Formula & Symmetry & Case & Theory & Remark & ω_max(Γ) [cm-1] & lab value \\
\hline
trigonal Hg2Zn4Se3Te3 & P3m1, No. 156 & sheared by +2.25% between the [11-20] and [0001] axes & Stillinger-Weber (force field) & without LO-TO splitting & 313 & - \\
monoclinic MoMnB8 & P2/m, No. 10 & - & SevenNet-l3i5 (machine-learned potential) & without LO-TO splitting & 927 & - \\
orthorhombic HfTa3Si4 & Pmmm, No. 47 & - & PET-OMAD-S (machine-learned potential) & without LO-TO splitting & 387 & - \\
lithium-intercalated graphite (LiC6) & - & under biaxial strain of -3% in the (0001) plane & GGA-PBEsol & without LO-TO splitting & 1638 & unstrained LiC6 (P6/mmm): highest zone-centre phonon 1595 cm⁻¹ (Raman) \\
trigonal Hg6S3Se2Te & P3m1, No. 156 & - & MACE-MPA-0 (machine-learned potential) & without LO-TO splitting & 242 & - \\
fluorite-type CoSi2 & Fm-3m, No. 225 & -2.25% equibiaxial strain in (110), other strain components zero & GFN1-xTB (tight binding) & without LO-TO splitting & 386 & - \\
cubic Cu3HgC & Pm-3m, No. 221 & under biaxial strain of -1.2% in the (001) plane & MACE-MPA-0 (machine-learned potential) & without LO-TO splitting & 471 & - \\
tetragonal TiHfCN & P4/mmm, No. 123 & - & PET-OMAD-S (machine-learned potential) & without LO-TO splitting & 628 & - \\